Computed values

WMoTe<sub>4</sub> (No. 187) by PBE+D3(BJ) (remark: doubtful) -> static permittivity 18.6
MgCdSSe (No. 156) by DFT-PBE -> static permittivity 8.7
Ga<sub>3</sub>AlP<sub>4</sub> (No. 156), ε_[0001] = -1%, uniaxial by DFT-PBEsol -> static permittivity 11.9
Mg2GeSiN4 (Pc), at 2.5 GPa by DFT-PBEsol -> static permittivity 8.8
B1 lithium chloride, ε_[001] = -1.6%, uniaxial by DFT-PBEsol -> static permittivity 11.3 [measured: unstrained LiCl (NaCl type, Fm-3m): static permittivity 12 (infrared reflectivity oscillator fit)]
LuYO<sub>3</sub> (No. 156), lattice fixed to that of LaYO<sub>3</sub> by DFT (LDA) -> static permittivity 54.2
MgZnO2 (R-3m), -1.6% uniaxial strain along [1-100] by DFT-PBEsol -> static permittivity 16.0
Ga<sub>3</sub>YN<sub>4</sub> (No. 8) by DFT-PBE -> static permittivity 12.9
GaAl<sub>4</sub>PAs<sub>4</sub> (No. 160), under biaxial strain of +2% in the (0001) plane by DFT-PBE (remark: doubtful) -> static permittivity 12.6
hexagonal zinc sulfide, under biaxial strain of +2.4% in the (0001) plane by DFT-PBE -> static permittivity 9.8 [measured: unstrained ZnS (sphalerite, F-43m): static permittivity 7.9 (above 1 MHz)]
LiBr (lithium bromide) (No. 194), under biaxial strain of -3% in the (10-10) plane by PBE+D2 -> static permittivity 6.2 [measured: unstrained LiBr (Fm-3m): static permittivity 13.25 (tabulated)]
Lu<sub>2</sub>CaS<sub>4</sub> (No. 227) by DFT-PBE -> static permittivity 12.6